Simulation summary

## Ca<sub>3</sub>HfZr<sub>2</sub>N<sub>6</sub>(11-2) surface [C2/m], top layer 3 N, then Ca<sub>3</sub>HfZr<sub>2</sub>, from the bulk band edges
r²SCAN results
IP: 3.48 eV

## 4H-germanium(0001) surface [P6<sub>3</sub>/mmc], top layer Ge, then Ge, pattern: 2 of 2 that end so, from the bulk band edges
r²SCAN results
IP: 4.78 eV
experiment: Ge (Fd-3m): ionisation energy = 4.9 eV (photoemission threshold)

## Sr<sub>3</sub>CuIrO<sub>6</sub>(110) surface [C2/c], top layer SrO, then O, from the bulk band edges
HSE results
IP: 4.20 eV

## Ag<sub>5</sub>(PO<sub>4</sub>)Se(100) surface [P4/nmm], top layer 2 Ag, then O, from the bulk band edges
r²SCAN results
IP: 5.12 eV

## Mg<sub>2</sub>WO<sub>5</sub>(001) surface [Cmcm], top layer Mg, then O, from the bulk band edges
HSE results
IP: 8.10 eV

## monoclinic calcium pyroniobate(100) surface, top layer O, then Nb, O and NbO, from the bulk band edges
r²SCAN results
IP: 6.66 eV

## Ti3Pt4Bi2Sb2 [I-42m], (101) surface, ending in Pt over Sb, from the bulk band edges
r²SCAN results
IP: 4.65 eV

## Cs<sub>2</sub>Mn<sub>3</sub>Te<sub>4</sub>(011) surface [Ibam], top layer Mn, then Te, from the bulk band edges
HSE results
IP: 5.86 eV

## β-manganese monoselenide(100) surface, top layer half a layer of Mn, then Se, from the bulk band edges
HSE results
IP: 8.02 eV

## Mn<sub>2</sub>SnS<sub>4</sub>(010) surface [Cmmm], top layer Mn<sub>2</sub>S<sub>2</sub>, then SnS<sub>2</sub>, from the bulk band edges
HSE results
IP: 6.06 eV

## Zr(SO<sub>4</sub>)<sub>2</sub> (zirconium sulphate) [Pnma], (100) face, top layer O (out of 3 O), then O, O, half a layer of S, 2 O (out of 3 O) and S, from the bulk band edges
HSE results
IP: 10.78 eV

## SrZnV<sub>2</sub>O<sub>7</sub>(10-1) surface [P2<sub>1</sub>/c], top layer O, then ZnO and VO, from the bulk band edges
HSE results
IP: 8.22 eV

## Ba<sub>2</sub>YTaO<sub>6</sub> (barium yttrium tantalate) [Fm-3m], (110) face, top layer 2 O, then Ba<sub>2</sub>YTaO<sub>2</sub>, from the bulk band edges
HSE results
IP: 6.59 eV

## Na<sub>2</sub>Ba<sub>2</sub>B<sub>10</sub>O<sub>17</sub>(OH)<sub>2</sub>(10-1) surface [C2], top layer OH (out of BOH), then O, BaBO<sub>2</sub>, B, B (out of BOH) and BO<sub>2</sub>, from the bulk band edges
r²SCAN results
IP: 6.48 eV

## NaMo6Cl13 [P-1], (100) surface, ending in Na over Cl, from the bulk band edges
r2SCAN+U+rVV10 results
IP: 6.91 eV

## pseudobrookite-type ferrous dititanate(001) surface, top layer O, then Ti, from the bulk band edges
r2SCAN+U results
IP: 5.29 eV

## ZrS2 [P63mc], (0001) surface, ending in S over Zr, from the bulk band edges
r2SCAN+rVV10 results
IP: 6.55 eV
experiment: ZrS2 (P-3m1): ionisation energy = 6.9 eV (single crystal, (001) face, photoemission threshold)

## BaCaCrF<sub>7</sub>(111) surface [P2/c], top layer F (out of 3 F), then 4 F, 2 F (out of 3 F) and CrF, from the bulk band edges
r2SCAN+U results
IP: 7.40 eV

## Ho<sub>3</sub>PON<sub>4</sub>(112) surface [I4/mcm], top layer half a layer of P<sub>2</sub>O<sub>2</sub>, then N, from the bulk band edges
r²SCAN results
remark: 4f levels left out
IP: 4.41 eV

## melilite-type Ba<sub>2</sub>FeGe<sub>2</sub>O<sub>7</sub>(110) surface, top layer Ba, then 2 O, from the bulk band edges
HSE results
IP: 3.21 eV

## La<sub>15</sub>GdO<sub>24</sub>(110) surface [C2], top layer LaO<sub>2</sub>, then La<sub>3</sub>O<sub>4</sub>, from the bulk band edges
r²SCAN results
IP: 4.35 eV

## 57R-carborundum(01-12) surface [R3m], top layer SiC (out of Si<sub>3</sub>C<sub>3</sub>), then SiC (out of Si<sub>4</sub>C<sub>4</sub>), half a layer of Si<sub>4</sub>C<sub>4</sub>, Si<sub>4</sub>C<sub>4</sub>, Si<sub>3</sub>C<sub>3</sub> (out of Si<sub>4</sub>C<sub>4</sub>) and Si<sub>3</sub>C<sub>3</sub>, from the bulk band edges
HSE results
IP: 6.49 eV
experiment: SiC (cubic, F-43m): ionisation energy = 7 eV (photoemission threshold)

## SrAgBiSe<sub>3</sub>(100) surface [P2<sub>1</sub>/m], top layer Ag, then Se, from the bulk band edges
HSE results
IP: 5.43 eV

## Sr2AlSbO6 [Fm-3m], (100) surface, ending in AlSbO4 over Sr2O2, from the bulk band edges
r²SCAN results
IP: 6.12 eV

## PbC2O4·2H2O [Pnma], (010) surface, ending in 2 O over CH2, from the bulk band edges
r2SCAN+rVV10 results
IP: 7.02 eV

## Cu<sub>2</sub>InGaSe<sub>4</sub>(102) surface [I-42m], top layer Se, then Cu<sub>2</sub>InGaSe<sub>2</sub>, from the bulk band edges
r²SCAN results
IP: 5.00 eV

## MgGaMoO<sub>4</sub>(001) surface [Imma], top layer Mg<sub>2</sub>O<sub>4</sub>, then Ga, from the bulk band edges
r2SCAN+U results
IP: 5.70 eV

## TlFe2S2 [Cmcm], (041) surface, ending in half a plane of Tl over S, from the bulk band edges
HSE results
IP: 4.50 eV

## Hf<sub>3</sub>SiO<sub>8</sub>(100) surface [P-43m], top layer 2 O, then 2 Hf, from the bulk band edges
r²SCAN results
IP: 8.05 eV

## Ba<sub>2</sub>ZnAsN(001) surface [P2<sub>1</sub>/m], top layer Ba, then As, from the bulk band edges
HSE results
IP: 2.62 eV

## ZrVO<sub>4</sub>(11-1) surface [P2/c], top layer O, then 2 O, from the bulk band edges
HSE results
IP: 7.12 eV

## BeCdSn2As4 [I-4], (001) surface, ending in half a plane of CdSn over 2 As, from the bulk band edges
HSE results
IP: 4.40 eV